DFT results

We ran DFT (PBE) on LiMnO2 (P2/c) ([001], [010] shear strain component = +1.5%) and found that its largest on-site spin moment is 3.444 Bohr magnetons, its E_strained − E_unstrained is 0.391 meV/atom and its shear component of the stress tensor is 0.877 GPa. Experiment gives unstrained LiMnO2 (Pmmn) an ordered moment of 3.69 μB (for Mn, 11 K, neutron powder diffraction).

We ran r2SCAN meta-GGA on GeMnAlO4 (Pnma) and found that its largest on-site spin moment is 4.460 Bohr magnetons.

We ran HSEsol on cubic perovskite RbMnF3 (Pm-3m) (on the lattice of KMnF3) and found that its largest on-site spin moment is 4.594 Bohr magnetons.

We ran r2SCAN+rVV10 on NdGa3 (Pm-3m) ((001) in-plane biaxial strain of -0.8%) (remark: doubtful: differences from other cells or methods may come from unequal k-meshes, smearings or other settings) and found that its largest on-site spin moment is 3.060 Bohr magnetons.

We ran PBE+U on Sr2FeO3F (P4/nmm) and found that its largest on-site spin moment is 4.160 Bohr magnetons.

We ran PBE+U on MgZnFe4O8 (R3m) and found that its largest on-site spin moment is 4.270 Bohr magnetons.

We ran PBE+U on Ba2La2Cr4O11 (Cmmm) and found that its largest on-site spin moment is 2.890 Bohr magnetons.

We ran PBE+U on Li3CrNi4O8 (C2/m) and found that its largest on-site spin moment is 2.260 Bohr magnetons.